DFT results

1. InGaO3 [R-3], +0.8% uniaxial strain along [0001]: HSE06+D3(BJ) computed bandgap energy 3.43 eV [measured: unstrained InGaO3 (β-Ga2O3 type, C2/m): band gap 3.3 eV (approximate)]
2. Y$_{2}$SnSiO$_{7}$ [Cm]: HSEsol computed bandgap energy 5.44 eV
3. InTe [R3m]: HSE06@PBE computed bandgap energy 0.66 eV [measured: InTe (tetragonal TlSe-type, I4/mcm): band gap 0.4 eV (77 K, scanning tunnelling spectroscopy)]
4. RhCuAl4 [I422], +2% uniaxial strain along [110]: AM05 computed bandgap energy 0.00 eV
5. Re3N2S3 [P-62m]: GGA-PBE computed bandgap energy 0.00 eV
6. IrPtGeSi [P2$_{1}$/m], -4.5% uniaxial strain along [010], other dimensions held: RPBE computed bandgap energy 0.00 eV
7. InSbTe3 [Cm], at 1 GPa: r²SCAN computed bandgap energy 0.00 eV
8. Zr$_{4}$CN$_{3}$ [R$\bar{3}$m], +1.5% biaxial strain in the (10-10) plane, other dimensions held: GGA-PBE computed bandgap energy 0.00 eV
9. K$_{6}$SbPTe$_{8}$ [Amm2]: HSE computed bandgap energy 1.05 eV
10. HfZr$_{2}$SnO$_{8}$ [I$\bar{4}$]: HSE06@PBE computed bandgap energy 5.53 eV
11. YSc$_{2}$N$_{3}$ [P$\bar{3}$m1], -1% uniaxial strain along [0001]: GGA-PBE computed bandgap energy 0.00 eV
12. FeOCl [P2/c]: LDA computed bandgap energy 0.26 eV [measured: FeOCl (Pmmn): band gap 1.9 eV]
13. ScSbSe$_{2}$Te [R3m]: LDA computed bandgap energy 0.34 eV
14. MnFePtCo [Pmmm], -1% biaxial strain in the (100) plane: GGA-PBEsol computed bandgap energy 0.00 eV
15. MgZnO2 [R-3m]: revPBE+D3(BJ) computed bandgap energy 2.67 eV [measured: Mg0.5Zn0.5O (alloy): band gap 4.5 eV (film)]
16. ZrVS4 [P-3m1], +1% biaxial strain in the (0001) plane: HSE computed bandgap energy 0.00 eV
17. anatase TiO$_{2}$, -3% biaxial strain in the (110) plane, other dimensions held: HSE computed bandgap energy 3.56 eV [measured: unstrained TiO2 (anatase, I41/amd): band gap 3.2 eV]
18. BiCl$_{3}$, free-standing 2D crystal: HSEsol computed bandgap energy 4.31 eV
19. Ba4InNbO8 [C2/m], +1% biaxial strain in the (100) plane: GGA-PBE computed bandgap energy 2.57 eV
20. Ge$_{4}$Si$_{5}$C$_{3}$ [P3m1], at 2 GPa: LDA computed bandgap energy 0.00 eV
21. MgSiNi$_{3}$ [Pm$\bar{3}$m]: GGA-PBE computed bandgap energy 0.00 eV
22. WMoS3Se [R3m], +3% biaxial strain in the (0001) plane, other dimensions held: LAK computed bandgap energy 0.20 eV
23. Si$_{6}$C$_{5}$Ge [P31m]: HSE computed bandgap energy 2.31 eV
24. ordered Cd$_{0.75}$Zn$_{0.25}$S [P$\bar{4}$3m], on the lattice of Cd3ZnSe4: HSE06@PBE computed bandgap energy 1.89 eV
25. WSnS$_{3}$Se [Pm]: LDA computed bandgap energy 0.00 eV
26. BaSnHf$_{2}$O$_{6}$ [P4/mmm], at 5 GPa: PBE0 computed bandgap energy 4.97 eV
27. Ta6CN2 [P312], -1.6% biaxial strain in the (10-10) plane: BLYP computed bandgap energy 0.00 eV
28. SbInSeTe$_{2}$, free-standing 2D crystal: RPBE computed bandgap energy 0.57 eV
29. ZrPtSi [F$\bar{4}$3m], -1.5% biaxial strain in the (001) plane: TASK computed bandgap energy 1.58 eV
30. stannite-type Cu$_{2}$HgSnS$_{4}$: WC computed bandgap energy 0.00 eV [measured: band gap 0.83 eV (powder, UV/Vis/NIR diffuse reflectance)]
31. Sn$_{5}$Bi$_{3}$ [R3m]: r2SCAN+SOC computed bandgap energy 0.00 eV
32. ordered Mg$_{0.5}$Zn$_{0.5}$Al$_{2}$O$_{4}$ [F$\bar{4}$3m]: revPBE computed bandgap energy 4.68 eV